We ran GGA-PBEsol on rhombohedral NbLi2AsO6 (R3) and found that its computed band gap is 2.99 eV.
We ran HSE06@PBE on trigonal GeSi2C3 (P3m1) (on the lattice of PbSi2C3) and found that its computed band gap is 2.26 eV.
We ran GGA-PBEsol on tetragonal NaCs2SbCl6 (P4/mmm) (P4/mmm order with 33% unlike pairs) and found that its computed band gap is 0.60 eV.
We ran GGA-PBEsol on orthorhombic bismuth selenide bromide (BiSeBr) (Pnma) (on the lattice of BiSeI) and found that its computed band gap is 1.40 eV. When unstrained BiSeBr (Pnma) is measured, the optical gap is 1.54 eV (light polarised E perpendicular to c).
We ran AM05 on monoclinic PdTiZr2Si4 (Pm) (+4.5% uniaxial strain along [001], other dimensions held) and found that its computed band gap is 0.00 eV.
We ran MS2 on cubic hafnium dioxide and found that its computed band gap is 4.03 eV. In experiments on HfO2 (phase not stated), the band gap is 5.9 eV.
When NaLiTa2O6 (R3) (-4.5% uniaxial strain along [11-20]) is calculated with HSE06@PBE, the computed band gap is 5.16 eV.
We ran HSE06@PBE on HfZrO4 (Cmmm) (at 8 GPa) and found that its computed band gap is 5.77 eV.
We ran r²SCAN+rVV10 on trigonal ordered In0.5Ga0.5N (P3m1) and found that its computed band gap is 0.65 eV. When In0.5Ga0.5N (alloy, wurtzite, P63mc) is measured, the band gap is 1.75 eV (film, 295 K, optical absorption).
When monoclinic ordered Hg0.25Zn0.75Te (Cm) is calculated with HSE06@PBE, the computed band gap is 1.49 eV.
When orthorhombic CoLi2Cl4 (Cmmm) is calculated with GGA-PBEsol (remark: doubtful: the gap is so narrow that the bands may be crossed or inverted), the computed band gap is 0.07 eV.
When ZrSe2 (P21/c) is calculated with GW (G₀W₀@PBE), the computed band gap is 0.93 eV. Experiment gives ZrSe2 (1T, P-3m1) a band gap of 1.2 eV.
We ran HSE06@PBE on orthorhombic ordered Sn0.5Ge0.5Se (Cmc21) (+1.6% biaxial strain in the (100) plane) and found that its computed band gap is 0.49 eV.
When rhombohedral SmSr (R-3m) (on the lattice of CaSm) is calculated with GGA-PBE, the computed band gap is 0.00 eV.
When Hf4Sn2SiGeO16 (Pmmm) (+1% uniaxial strain along [010]) is calculated with GGA-PBE, the computed band gap is 1.87 eV.
We ran HSE06@PBE on cubic Ag6HgCl8 (Fm-3m) and found that its computed band gap is 2.34 eV.
When orthorhombic ordered Ge0.5Sn0.5O2 (Cmmm) is calculated with HSE, the computed band gap is 2.83 eV.
We ran GGA-PBEsol on orthorhombic GeZr2O6 (Immm) and found that its computed band gap is 0.80 eV.
We ran GGA-PBEsol on monoclinic Ni5Ir3Ge2Si6 (Pm) and found that its computed band gap is 0.00 eV.
We ran LDA on tetragonal SnHfO4 (P-4m2) and found that its computed band gap is 1.63 eV.
We ran GGA-PBE on tetragonal Zn2Ti (I4/mmm) and found that its computed band gap is 0.00 eV.
We ran r²SCAN on HgS (P63mc) (started as P63mc (form 2)) and found that its computed band gap is 0.00 eV. When HgS (α (trigonal)) is measured, the band gap is 2.0 eV.
We ran GGA-PBE on cubic ordered Sn0.75Si0.25C (P-43m) (+1.5% biaxial strain in the (001) plane, other dimensions held) and found that its computed band gap is 1.40 eV.
We ran GGA-PBE on Heusler TiRu2Al (Fm-3m) and found that its computed band gap is 0.00 eV.